Computed values

SnAlS2 (space group I4/mcm, #140) was studied in DFT-r2SCAN, where its average volume per atom equals 23.8 Å³ per atom.

Within r²SCAN+SOC, PdTiGe (space group P-62m, #189) is found to have an average volume per atom of 15.5 Å³ per atom. As measured, it has a volume of 15.52 Å³/atom (293 K, diffraction).

Within PET-OMat-S (machine-learned potential), GaCd2LiS4 (space group I-42m, #121) (-3% biaxial strain in the (001) plane) is found to have an average volume per atom of 22.7 Å³ per atom.

CoRh2Mo3 (space group P-6m2, #187) (at 4 GPa) was studied in DFT-r2SCAN, where its average volume per atom equals 13.9 Å³ per atom.

Al2GaP2As (space group I-4m2, #119) (+1.5% biaxial strain in the (001) plane) was studied in PBEsol+D3(BJ), where its average volume per atom equals 21.1 Å³ per atom.

zirconium diphosphide (space group P6/mmm, #191) was studied in DFT-r2SCAN, where its average volume per atom equals 16.3 Å³ per atom. In the lab, ZrP2 (Pnma) shows a volume of 16.69 Å³/atom (diffraction).

zinc fluorotitanate (space group C2/m, #12) was studied in DFT-PBEsol, where its average volume per atom equals 14.1 Å³ per atom.

RhTaTi2 (space group P4/mmm, #123) was studied in LAK, where its average volume per atom equals 16.7 Å³ per atom.